DFT results

Within AM05, ordered In0.8Al0.2P0.6As0.4 (#1) is found to have a calculated band gap of 0.36 eV.

A nanosheet of ZrSn2S6 (#12) (1-layer slab) was studied in HSE06@PBE, where its calculated band gap equals 1.93 eV.

Li3SbS3 (R-3) was studied in PBE, where its calculated band gap equals 2.09 eV.

A nanosheet of ordered GeS0.5Se0.5 (#26) (2L) was studied in HSE06@PBE, where its calculated band gap equals 1.83 eV. Measurements on bulk GeS0.5Se0.5 (alloy, Pnma) find a band gap of 1.28 eV (optical absorption).

A nanosheet of ordered HfPtSe3.5S0.5 was studied in PW91, where its calculated band gap equals 0.74 eV.

A (100) film of Ru2GeSi (about 10 Å thick) was studied in HSEsol, where its calculated band gap equals 0.00 eV.

Within HSE06@PBE, cubic boron nitride (110) (film 7.7 angstroms in thickness) is found to have a calculated band gap of 3.91 eV. As measured, bulk BN (cubic, F-43m) has a band gap of 6.4 eV.

Within HSE06@PBE, ZrSiC2 (#186) is found to have a calculated band gap of 1.41 eV.

zinc-blende tin carbide (110) (#216) (hydrogen-terminated film, 3.6 Å thick) was studied in r²SCAN, where its calculated band gap equals 3.27 eV.

Within HSE06, B1 cadmium sulphide (001) (film 10.8 angstroms in thickness) is found to have a calculated band gap of 1.32 eV. Experiment gives bulk CdS (hexagonal, P63mc) a band gap of 2.42 eV.

Within HSE06@PBE, SnGe2Te3 (010) (#8) (film 4.2 angstroms in thickness) is found to have a calculated band gap of 0.85 eV.

InAlSe3 (#161) was studied in PW91, where its calculated band gap equals 0.29 eV.